Ca2CdTe3 (Immm) was studied in DFT (r2SCAN), where its vt (polycrystal) equals 2.118 km/s and its elastic Debye temperature θD equals 222.9 K.
Within DFT (r2SCAN), tetragonal FeVSrP2 (I-4m2) (remark: doubtful) is found to have a vt (polycrystal) of 2.749 km/s and an elastic Debye temperature θD of 345.1 K.
Within DFT (PBEsol), orthorhombic PdK2S2 (Cmc2_1) is found to have a vt (polycrystal) of 2.060 km/s and an elastic Debye temperature θD of 237.1 K.
Within DFT (r2SCAN), tetragonal Co3Fe5 (I4/mmm) is found to have a vt (polycrystal) of 3.805 km/s and an elastic Debye temperature θD of 559.3 K.
Au3NbS2Se2 (Cmm2) was studied in DFT (r2SCAN), where its vt (polycrystal) equals 1.631 km/s and its elastic Debye temperature θD equals 181.0 K.
tetragonal SnMn2Se4 (I-42m) (in the Mn2GeSe4 lattice) was studied in DFT (PBEsol), where its vt (polycrystal) equals 1.665 km/s and its elastic Debye temperature θD equals 192.8 K.
hexagonal PdNiPt8La2 (P6_3/mmc) was studied in MACE-MPA-0 (machine-learned potential), where its vt (polycrystal) equals 2.070 km/s and its elastic Debye temperature θD equals 260.7 K.
trigonal CuSrO6I (P-31m) was studied in MACE-MPA-0 (machine-learned potential), where its vt (polycrystal) equals 1.814 km/s and its elastic Debye temperature θD equals 245.3 K.
Within DFT (r2SCAN), tetragonal Rh9CrV2 (P4/mmm) (in the V2CrCo9 lattice) is found to have a vt (polycrystal) of 4.963 km/s and an elastic Debye temperature θD of 756.9 K.
Within DFT-LDA, orthorhombic Sc4AsTeSeS (Imma) (Imma ordered phase, 100% dissimilar pairs) is found to have a vt (polycrystal) of 3.334 km/s and an elastic Debye temperature θD of 409.6 K.
Within DFT (r2SCAN), Ni4Cu5 (I4/mmm) is found to have a vt (polycrystal) of 2.772 km/s and an elastic Debye temperature θD of 416.2 K.
rhombohedral IrFe3Si4 (R3) was studied in DFT (PBEsol), where its vt (polycrystal) equals 3.599 km/s and its elastic Debye temperature θD equals 531.2 K.
When WS2 (2M (monoclinic, 1T' layers), C2/m) is measured, the Debye temperature is 213.4 K (powder, calorimetric, heat capacity). Within r2SCAN+rVV10, cubic WS2 (tungsten disulfide) (Pa-3) is found to have a vt (polycrystal) of 2.830 km/s and an elastic Debye temperature θD of 367.2 K.
Within PET-MAD-S 1.6 (machine-learned potential), orthorhombic AlPd6Hf (Cmmm) (Cmmm ordering) is found to have a vt (polycrystal) of 2.469 km/s and an elastic Debye temperature θD of 331.7 K.
Rb2RuF6 (P-3m1) was studied in DFT (PBEsol), where its vt (polycrystal) equals 1.565 km/s and its elastic Debye temperature θD equals 205.9 K.
monoclinic CuSrBaAsO (Cm) was studied in DFT (PBEsol), where its vt (polycrystal) equals 2.386 km/s and its elastic Debye temperature θD equals 281.0 K.
RuCoNiAl3 (P-3m1) (P-3m1 order with 100% unlike pairs) was studied in SevenNet-l3i5 (machine-learned potential), where its vt (polycrystal) equals 3.064 km/s and its elastic Debye temperature θD equals 443.0 K.
Mn2Co4AlSn (R-3m) was studied in DFT (r2SCAN), where its vt (polycrystal) equals 3.519 km/s and its elastic Debye temperature θD equals 504.5 K.
Within MACE-MPA-0 (machine-learned potential), tetragonal PtNiW2 (I4/mmm) is found to have a vt (polycrystal) of 2.543 km/s and an elastic Debye temperature θD of 348.1 K.
orthorhombic BiAuCs2 (Cmcm) was studied in DFT (r2SCAN), where its vt (polycrystal) equals 0.815 km/s and its elastic Debye temperature θD equals 76.86 K.
Within DFT (r2SCAN), Y2Mn3OsSi4 (P-4m2) is found to have a vt (polycrystal) of 3.655 km/s and an elastic Debye temperature θD of 477.8 K.
Within DFT (PBEsol), SrMnAs (P4/nmm) (at 4.5 GPa) is found to have a vt (polycrystal) of 2.248 km/s and an elastic Debye temperature θD of 272.6 K.
Within DFT (PBEsol), tetragonal Pd6MnZr (P4/mmm) (in the TaMnPd6 lattice) is found to have a vt (polycrystal) of 2.663 km/s and an elastic Debye temperature θD of 363.4 K.
Within DFT (r2SCAN), Sr2AuBiO6 (C2/m) is found to have a vt (polycrystal) of 2.135 km/s and an elastic Debye temperature θD of 288.6 K.